formula	space group	expt.	functional	result
Al3Cr4Hf	P4/mmm, No. 123	-	rVV10	cell volume per atom 15 Å³/atom
CaSrPBr	R3m	-	PET-OMat-S (machine-learned potential)	bulk modulus B 31 GPa
Al3BiTe2	I4/mmm	-	vdW-DF3-opt1	cell volume per atom 25 Å³/atom
CrNa2O4Sc	P2/m, No. 10	-	DFT (PBEsol)	cell volume per atom 11 Å³/atom
Co2FeHf3	P-3m1, No. 164	-	TASK	density of electronic states g(E) within roughly 0.4 eV on either side of the Fermi level 0.412 states/eV per atom; spin polarisation near the Fermi level 34.74 %; largest on-site spin moment 1.573 μ_B
La2LuO6Sc	P-6m2, No. 187	-	MS2	heat of formation -3.4 eV/atom
TiWB2	Amm2	-	DFT (PBEsol)	cell volume per atom 10 Å³/atom
C8H6N2S6	P21/c	volume = 13.60 Å³/atom (150 K, diffraction)	r2SCAN+D3(BJ)	cell volume per atom 13 Å³/atom